DFT results

Calculations on the (1 0 0) monoclinic magnesium metasilicate surface (C2/m) (20.7 Å film) with DFT-PBEsol yield a calculated direct band gap of 3.310 eV. In experiments on bulk MgSiO3 (enstatite, Pbca), the band gap is 8.8 eV (300 K, normal-incidence specular reflectance). With DFT-PBEsol, we obtain for the (1 0 0) tetragonal GaInTe₅ surface (I-4) (11.9 Å film) a calculated direct band gap of 0.985 eV. With hybrid DFT (HSE06), we obtain for the (010) surface of Ga3PAs2 (Imm2) (18.0 Å film) a calculated direct band gap of 1.822 eV. Calculations on the (001) surface of KF (Fm-3m) (15.9 Å film) with DFT-PBEsol yield a calculated direct band gap of 5.375 eV. When bulk KF (rocksalt, Fm-3m) is measured, the band gap is 10.7 eV. Calculations on orthorhombic Zn₃S₂Se (Imm2) with HSE06@PBE yield a calculated direct band gap of 2.837 eV. With HSE06@PBE, we obtain for the (010) surface of HfZrO4 (P21/m) (7.2 Å film) a calculated direct band gap of 5.487 eV. With DFT-PBEsol, we obtain for the (010) surface of monoclinic KO3Cl (P21/m) (16.8 Å film) a calculated direct band gap of 5.129 eV. In the lab, bulk KO3Cl (P21/m) shows a band gap of 8.0 eV (reflection and photoemission yield spectra). Calculations on monoclinic indium monoselenide (C2/m) with HSE06@PBE yield a calculated direct band gap of 1.898 eV. Measurements on InSe (layered) find a smallest direct gap of 1.42 eV (optical). With PBE+D3(BJ), we obtain for the (1 1 0) zinc blende aluminum phosphide surface (5.8 Å film) a calculated direct band gap of 0.551 eV. Experiment gives bulk AlP (zincblende, F-43m) a smallest direct gap of 3.62 eV (298 K). Calculations on a 2D sheet of monoclinic Bi₃SbTe₆ (Cm) (1 layer) with PBEsol+D3 yield a calculated direct band gap of 1.127 eV. With HSE06@PBE, we obtain for a sheet of WSTe (P63mc) (2 layers) a calculated direct band gap of 1.141 eV. Calculations on the (111) surface of diamond-cubic Ge (Fd-3m) (16.6 Å film, hydrogen-capped) with PW91 (remark: doubtful: the gap is so narrow that the bands may be crossed or inverted) yield a calculated direct band gap of 0.138 eV.